| formula | symmetry | case | functional | remark | result | measured |
|---|---|---|---|---|---|---|
| trigonal TiSnS4 (titanium tin sulfide) | #164 | +2.4% (0001) biaxial strain | PBE+D3(BJ) | without LO-TO splitting | maximum zone-center phonon frequency (no LO-TO splitting) 355 1/cm | - |
| Hf4Co7Ge6 | Im-3m | - | DFT (PBE) | doubtful: it includes the strain energy of another functional's geometry | formation energy per atom -0.58 eV per atom | - |
| MgZn6O7 | Cm | - | rigid-ion Morse (force field) | - | bulk elastic modulus 147 GPa | - |
| Ir3VO6 | R3 | - | DFT (PBEsol) | - | formation energy per atom -0.85 eV per atom | - |
| hexagonal beryllium | #194 | under 16 GPa | PET-OMAD-S (machine-learned potential) | - | wavenumber of the lowest-lying optical phonon at the Brillouin zone centre (negative if imaginary) 511.5 1/cm | - |
| monoclinic In3Ga2AlP6 (indium gallium aluminum phosphide) | #8 | +2.25% (001) biaxial strain | DFT-LDA | - | theoretical minimum direct band gap 0.805 eV | - |
| WSSe | - | sheet, -0.75% uniaxial strain along a shortest lattice vector | r2SCAN meta-GGA | doubtful | ionization potential (IP) 5.23 eV | - |
| trigonal HfSnS2Se2 | #156 | - | HSE06@PBE | - | theoretical minimum direct band gap 2.120 eV | - |
| tetragonal Cd7Ge (cadmium germanide) | #123 | with the lattice vectors of Cd7Sn | DFT (PBE) | doubtful | density of states N(E) averaged over approximately EF ± 0.2 eV 0.408 states/eV per atom | - |
| cubic BaSrFeBiO6 | #216 | under 6 GPa | optB86b-vdW | not the ground state | total magnetic moment per atom 0.29 μB/atom | - |
| Ta3MoSi4 | Pm | - | PET-OMat-S (machine-learned potential) | - | arithmetic mean of the Voigt and Reuss shear moduli 99.06 GPa; VRH-averaged elastic modulus E 255.9 GPa | - |
| orthorhombic indium monobismuthide | #59 | - | PBE+D4 | - | bulk elastic modulus 48 GPa | - |
| tetragonal LiCoNbO4 (lithium cobalt niobium oxide) | #95 | - | PBE+U | - | mean atomic volume 11.5 Å³/atom | - |
| rhombohedral nickelous oxide | #166 | - | vdW-DF | - | largest atomic spin magnetic moment 1.319 μB | ordered moment = 2 μB (rhombohedral, for Ni, neutron diffraction) |
| monoclinic Li2NiAlO4 (lithium nickel aluminum oxide) | #12 | +3% (001) biaxial strain | DFT (PBEsol) | - | density of states N(E) averaged over approximately EF ± 0.2 eV 0.183 states/eV per atom; spin polarisation in the vicinity of the Fermi level 99.85 %; largest atomic spin magnetic moment 0.729 μB; strain energy 10.71 meV per atom; average in-plane stress (tensile positive) 7.094 GPa | - |
| Fe5Pt3Ni2 | P4/mmm | -4.5% biaxial strain in the (100) plane | EAM (force field) | - | mean atomic volume 11.8 Å³/atom | - |
| SnGe7 | Cm | - | SCAN | - | density of states N(E) averaged over approximately EF ± 0.2 eV 0.019 states/eV per atom | - |
| rhombohedral InGaS3 (indium gallium sulfide) | #161 | +1.6% (0001) biaxial strain | DFT (PBE) | doubtful | average nearest-neighbor distance 2.454 angstrom; min. S–1NN distance 2.415 angstrom | - |
| orthorhombic nickel monosilicide | #59 | - | SCAN | - | density of states N(E) averaged over approximately EF ± 0.2 eV 0.266 states/eV per atom; mean Fermi speed 6.062 10⁵ m/s | - |
| monoclinic SnSiO4 | #3 | - | DFT (PBEsol) | - | theoretical band gap Eg 2.16 eV | - |
| Ba2ZrSnO6 | P4/mmm | - | DFT-LDA | - | mean atomic volume 13.9 Å³/atom | - |
| zircon-type hafnium(IV) silicate | - | shear strain of +1.5% between the [110] and [001] directions | DFT (PBEsol) | - | average nearest-neighbor distance 1.709 angstrom; min. Hf–1NN distance 2.098 angstrom; largest Hf–ligand distance in the first coordination shell 2.259 angstrom | - |
| orthorhombic TiVSi2 (titanium vanadium silicide) | #47 | - | DFT-LDA | - | formation energy per atom -0.49 eV per atom | - |
| chalcopyrite-type LiPN2 | - | -0.5% (001) biaxial strain | DFT (PBE) | - | mean atomic volume 9.5 Å³/atom | unstrained LiPN2 (I-42d): volume = 9.31 Å³/atom (diffraction) |